Computed values

- SrLaAu2P2 [P-3m1, No. 164]: LDA DOS near EF (about ±0.2 eV) 0.371 states/eV per atom
- calcium titanate-type magnesium aluminum oxide, +2.25% uniaxial strain parallel to [100]: r²SCAN cell parameter a 2.838 Å, unit cell dimension b 9.163 Å, lattice parameter c 9.330 Å, crystal density 3.895 g/cm³, mean nearest-neighbour distance 1.907 Å, shortest O nearest-neighbour distance 1.834 Å [measured: MgAl2O4 (Cmcm): a = 2.798, b = 9.253, c = 9.446 Å (single crystal, single-crystal X-ray diffraction, on the paper's own axes); unstrained MgAl2O4 (spinel, Fd-3m): density = 3.55 g/cm³ (given as specific gravity)]
- YFeB [P4/nmm, No. 129]: HSE06 (remark: doubtful: the cell isn't fully relaxed) magnetization M 0.75 Bohr magnetons per atom
- CuO (copper(II) oxide) [P42/mmc, No. 131], -2.4% uniaxial strain parallel to [100]: PET-MAD-S 1.6 (machine-learned potential) (remark: without LO-TO splitting) maximum zone-center phonon frequency (no LO-TO splitting) 542 cm^-1 [measured: unstrained CuO (monoclinic (tenorite), C2/c): highest zone-centre phonon = 625 cm⁻¹ (powder, 300 K, Raman spectroscopy)]
- LiScAuAl [F-43m, No. 216]: mBEEF formation enthalpy -0.79 eV per atom
- Cu2ZnGeTe4 [I-4], -1% biaxial strain in the (001) plane: r²SCAN energy relative to the unstrained structure 1.285 meV per atom, mean in-plane stress (negative in compression) -0.764 GPa
- Cs2AsCl5 [I4mm, No. 107]: PET-MAD-S 1.6 (machine-learned potential) V/N 34.6 A^3/atom
- HfVGa [Imma, No. 74]: PET-MAD-S 1.6 (machine-learned potential) incompressibility 118 GPa